DFT results

crystal  symmetry  case  functional  result  experiment
ordered CaCuP0.5As0.5  P-6m2  uniaxial strain ∥ [1-100]: +1.6%  HSE06  calculated lowest direct bandgap 1.364 eV; ΔE vs. the undeformed cell 2.398 meV per atom; uniaxial stress (tension positive) 2.454 GPa  -
potassium lanthanum sulfide  R-3m  uniaxial strain ∥ [1-100]: -3%  HSE06  calculated lowest direct bandgap 3.685 eV; ΔE vs. the undeformed cell 5.813 meV per atom; uniaxial stress (tension positive) -2.094 GPa  -
ordered Cd0.25Zn0.75Se0.75Te0.25  P3m1  -  HSE06  calculated lowest direct bandgap 0.704 eV  -
nickel dioxide  P6_3mc  ε_biax = +1.5% in the (0001) plane  HSE06+D3  calculated lowest direct bandgap 2.647 eV; ΔE vs. the undeformed cell 6.408 meV per atom; mean in-plane stress (negative in compression) 6.728 GPa  -
β-magnesium silicide  -  -  HSE06  calculated lowest direct bandgap 2.558 eV  smallest direct gap 2.17 eV (roughly, at 77 K, by reflectivity)
ordered CdI0.5Cl1.5  Cm  -  GW (G0W0 from PBEsol)  calculated lowest direct bandgap 3.823 eV  -
Ba3O9Y4  R3  -  DD-r2SCANH+SOC  calculated lowest direct bandgap 5.953 eV  band gap 5.59 eV (powder, diffuse reflectance)
Ag2BiBr2I4Tl  P1  lattice parameters set to Na2TlBiI4Br2 values  DD-PBE0  calculated lowest direct bandgap 3.349 eV  -
Al2SSe2  Imm2  -  TASK  calculated lowest direct bandgap 3.681 eV  -
NaAgSe  F-43m  -  B3PW91  calculated lowest direct bandgap 1.398 eV  -
SiN2  Pa-3  +0.5% uniaxial strain along [110]  HSE06  calculated lowest direct bandgap 7.319 eV  -
Cd3Zn2Se3STe  Cm  -  PBEsol  calculated lowest direct bandgap 0.363 eV  -